First-principles data

[DFT (PBEsol)] Ca4MgZnP2As2 in Cm, #8 (remark: doubtful): average ε∞ = 9.579, long-wavelength index of refraction (isotropic average) = 3.095
[DFT (PBEsol)] LiLuNiSn in F-43m, #216 (remark: doubtful): average ε∞ = 22.70, long-wavelength index of refraction (isotropic average) = 4.765
[DFT (PBEsol)] Zn3HgS2Se2 in C2, #5 (remark: doubtful): average ε∞ = 7.882, long-wavelength index of refraction (isotropic average) = 2.807
[PBEsol+D3(BJ)] GaAl4N5 in I-4, #82: average ε∞ = 4.835, long-wavelength index of refraction (isotropic average) = 2.199, extraordinary minus ordinary refractive index = 0.000
[GAM] CaZn2SO6 in R-3, #148: average ε∞ = 3.517, long-wavelength index of refraction (isotropic average) = 1.875, extraordinary minus ordinary refractive index = -0.136
[DFT (PBEsol)] CuGaC4P4 in P-43m, #215: average ε∞ = 3.674, long-wavelength index of refraction (isotropic average) = 1.917, extraordinary minus ordinary refractive index = 0.000
[r2SCAN+D3(BJ)] Na2Hf2O5 in C2/m, #12: average ε∞ = 2.904, long-wavelength index of refraction (isotropic average) = 1.704
[DFT (PBEsol)] MgCu2SiTe4 in I-42m, #121 (remark: doubtful): average ε∞ = 11.24, long-wavelength index of refraction (isotropic average) = 3.353
[DFT (PBEsol)] Mg3AsClI2 in Pm, #6: average ε∞ = 4.378, long-wavelength index of refraction (isotropic average) = 2.092
[DFT (r2SCAN)] BeInAlSeS3 in P1, #1: average ε∞ = 5.302, long-wavelength index of refraction (isotropic average) = 2.303
[DFT (r2SCAN)] lithium azide (LiN3) in C2/m, #12: average ε∞ = 2.764, long-wavelength index of refraction (isotropic average) = 1.662
[DFT (PBEsol)] Lu2InF7 in Cmmm: average ε∞ = 2.715, long-wavelength index of refraction (isotropic average) = 1.648
[DFT (r2SCAN)] radium oxide (RaO) in P63/mmc, #194: average ε∞ = 4.330, long-wavelength index of refraction (isotropic average) = 2.081, extraordinary minus ordinary refractive index = 0.019
[GAM] wurtzite GaN in P63mc, +3% biaxial strain in the (10-10) plane, other dimensions held (remark: doubtful): average ε∞ = 6.507, long-wavelength index of refraction (isotropic average) = 2.551; vs measured: unstrained GaN (wurtzite, P63mc): electronic permittivity = 5.35 (high-frequency), refractive index = 2.5
[r2SCAN+D3(BJ)-ATM] CsRbAuP in P21/m (remark: doubtful): average ε∞ = 6.139, long-wavelength index of refraction (isotropic average) = 2.478
[AM05] KLiPdCl6 in P312, #149: average ε∞ = 3.520, long-wavelength index of refraction (isotropic average) = 1.876
[DFT (r2SCAN)] Sr4PbTe4Se in Cm, #8: average ε∞ = 6.796, long-wavelength index of refraction (isotropic average) = 2.607
[DFT (r2SCAN)] PdF4 in Fdd2, +1.6% biaxial strain in the (001) plane (remark: doubtful): average ε∞ = 4.088, long-wavelength index of refraction (isotropic average) = 2.022
[DFT (PBEsol)] AgAlGeSe2S2 in C2: average ε∞ = 7.723, long-wavelength index of refraction (isotropic average) = 2.779
[r2SCAN+D3(BJ)-ATM] LiIn2NbO6 in R3: average ε∞ = 4.293, long-wavelength index of refraction (isotropic average) = 2.072, extraordinary minus ordinary refractive index = -0.093
[AK13] Rb2Ca2SbBi in P4mm, #99, keeping the K2Ca2SbBi lattice: average ε∞ = 5.044, long-wavelength index of refraction (isotropic average) = 2.246
[DFT-LDA] phenacite-type germanium(IV) nitride: average ε∞ = 4.987, long-wavelength index of refraction (isotropic average) = 2.233, extraordinary minus ordinary refractive index = 0.028; vs measured: Ge3N4 (Fd-3m): refractive index = 2.4 (Brillouin scattering combined with laser ultrasonics)
[DFT (PBEsol)] RbSbTe2 in R3m, #160 (remark: doubtful): average ε∞ = 13.30, long-wavelength index of refraction (isotropic average) = 3.647
[DFT (r2SCAN)] InSbS3 in Pnma, #62: average ε∞ = 7.819, long-wavelength index of refraction (isotropic average) = 2.796